Simulation summary

calcium pyroarsenate in Imma, orthorhombic by HSE06 → formation energy -2.02 eV per atom
vanadium(V) oxide in C2/m, monoclinic by r2SCAN+U → computed minimum direct energy gap 2.25 eV [lab value: V2O5 (Pmmn): smallest direct gap 2.3 eV (powder, diffuse reflectance)]
O12SeTm6 in R-3, rhombohedral by HSE06 → V/N 12.5 Å3/atom
LiAlSiS4 in I-4 by r2SCAN → formation energy -1.16 eV per atom
(111)-oriented Al2Mo3RuTc4 surface in P4/mmm, tetragonal by PBEsol → WF 4.63 eV
As4BeSn2Zn in I-4, tetragonal by HSE06 → computed E_gap 1.15 eV
OV8 in P4_2/mnm, tetragonal by r2SCAN → V/N 12.4 Å3/atom
Al2Cl2W in I4/mmm, tetragonal by r2SCAN → formation energy -0.50 eV per atom